Calculated properties

At the r²SCAN level, ordered In0.625Al0.375N (space group No. 12) shows an average volume per atom of 11.0 Å^3/atom.
Experimentally, unstrained Lu2Si2O7 (C2/m) has a volume of 12.51 Å³/atom (293 K, diffraction). According to MACE-MPA-0 (machine-learned potential), lutetium pyrosilicate (space group No. 12) (biaxial ε∥ = +1%, (010) plane) has an average volume per atom of 12.9 Å^3/atom.
At the PET-MAD-S 1.6 (machine-learned potential) level, RuY3 (space group No. 62) shows an average volume per atom of 26.9 Å^3/atom.
When unstrained SrTiO3 (Pm-3m) is measured, the volume is 11.91 Å³/atom (diffraction). At the MACE-MPA-0 (machine-learned potential) level, strontium titanate (space group No. 74) (biaxial ε∥ = -2.4%, (001) plane) shows an average volume per atom of 11.9 Å^3/atom.
According to PET-OMat-S (machine-learned potential), BaSrHfTiO6 (space group F-43m) (+1.2% biaxial strain in the (110) plane) has an average volume per atom of 13.8 Å^3/atom.
According to AM05, GeNiPtSi (space group No. 11) has an average volume per atom of 14.1 Å^3/atom.
According to SevenNet-l3i5 (machine-learned potential), ordered YTa0.5Nb0.5O4 (space group No. 5) (biaxial ε∥ = -1.2%, (010) plane) has an average volume per atom of 12.5 Å^3/atom.
As measured, unstrained LuAuSn (F-43m) has a volume of 23.58 Å³/atom (diffraction). According to PET-OMAD-S (machine-learned potential), LuAuSn (space group F-43m) (+1.6% uniaxial strain along [001]) has an average volume per atom of 23.8 Å^3/atom.